DFT results

Formula	Space group	Case	Theory	Remark	Computed lowest direct band-gap energy E_dir [eV]	measured
TeF4	P2_12_12_1	[001], [010] shear strain component = +4.5%	HSE06@PBE	-	5.225	-
InGe2NbO6	P4/mmm	-	HSE06@PBE	-	2.870	-
PbTiO3	R3m	lattice fixed to that of BaTiO3	HSE06	-	3.942	-
NaInCl4	R-3m	under 1.5 GPa	HSE06@PBE	-	3.781	-
ordered Ga0.5Al0.5P0.5Sb0.5	Pmm2	-	HSE06@PBE	doubtful: the step to a band edge, which was taken from another method's bands, may not hold here	0.983	-
ordered Cd0.5Hg0.5S	R3m	-	mBJ	-	1.402	-
AlBN2	P-3m1	under 1.5 GPa	revPBE+D3(BJ)	-	1.594	-
CdZn5O6	P3m1	-	PBE0@PBE	-	2.396	-
Ca6PAsCl6	P4/mmm	-	PBEsol	-	1.930	-
LaTaO4	P-4m2	-	HSE06@PBE	-	4.421	-
ordered Cd0.75Zn0.25S0.75Se0.25	R3m	(10-10) plane strained biaxially by +2.4%, remaining dimensions unchanged	HSE06	-	1.970	-
PbFCl-type BaFBr	-	-	LDA	-	4.645	band gap = 8.3 eV (excitation spectrum threshold)
GaAlN2	P3m1	-	HSE06@PBE	-	3.986	-
ordered Sn0.25Ge0.5Si0.25O2	Cmmm	-	LDA	-	1.712	-
orthorhombic CaCl2	Pnnm	-	GW (G0W0@PBE)	doubtful: the cell may not be fully relaxed	8.556	band gap = 10.5 eV (single crystal, XPS and quantum yield)
ordered ZrGe0.5Si0.5O4	Imm2	-	revTPSS	-	2.332	-
Li8HfO6	R-3	under 9 GPa	GLLB-SC	-	9.382	-
tetragonal GeO2	-	-	PBEsol+D3(BJ)	-	1.579	band gap = 4.68 eV (rutile)
InBP2	P-4m2	-	PBE	-	0.486	-
InGaAlAs3	P3m1	-	HSE06	-	1.040	-
Ba2TiPbO6	Fm-3m	-	HSE06	-	2.590	-
CdZnO2	R3m	-	HSE06	-	1.358	-
TiSi2O6	C2	-	HSE06	-	6.172	-
ordered W0.5Mo0.5S0.75Te1.25	Pm	-0.75% strain applied along the [100] axis	r2SCAN+D3(BJ)	-	0.972	-
3C-SiC	F-43m	-	HSEsol	-	5.701	smallest direct gap = 6.0 eV (3C, 298 K)
beta-Zr2N2S	-	+3% uniaxial deformation along [1-100], cell otherwise fixed	HSE06@PBE	-	2.729	-
ordered CuIn0.75Ga0.25O2	P2/m	under 12 GPa	r2SCAN+D3(BJ)	-	1.033	-
SnO2	P4_2/nmc	lattice fixed to that of ZrO2	GW (G0W0@LDA)	-	1.757	unstrained SnO2 (P42/mnm): band gap = 3.6 eV (300 K, optical)
AlB3As4	P-43m	-	LDA	-	0.843	-
Ge5Si	P3m1	under 1.5 GPa	GFN1-xTB (tight binding)	-	0.394	-
RuAs2	Pnnm	on the lattice of FeAs2	GLLB-SC	-	1.050	-
Ba2ZrSnO6	Fm-3m	under 8 GPa	HSE06@PBE	-	6.563	BaZr0.5Sn0.5O3 (alloy, Pm-3m) at ambient pressure: band gap = 4.2 eV (UV-vis diffuse reflectance at room temperature)